First-principles data

MnNi<sub>5</sub> in P-62m, hexagonal, -0.75% biaxial strain in the (0001) plane / HSE06 / mean density of states in a window of roughly ±0.2 eV centred on E<sub>F</sub>: 0.368 states/eV per atom / near-E<sub>F</sub> spin polarization: -36.56 % / maximum spin magnetic moment on a single atom: 4.023 Bohr magnetons
NbCr<sub>3</sub>Al<sub>2</sub>C<sub>2</sub> in P3m1, trigonal, -1% biaxial strain in the (0001) plane / r2SCAN / average volume per atom: 11.7 A^3/atom
C6H8N2O2 in P21/c / HSE06+D3 / average volume per atom: 8.6 A^3/atom; vs measured: volume 8.64 Å³/atom (173 K, diffraction)
MgZn<sub>2</sub>O<sub>3</sub> in I-4m2, tetragonal / r2SCAN / lattice constant a: 3.236 Å / lattice parameter c: 13.56 Å / density: 4.748 g/cm3 / mean nearest-neighbor separation: 1.970 Å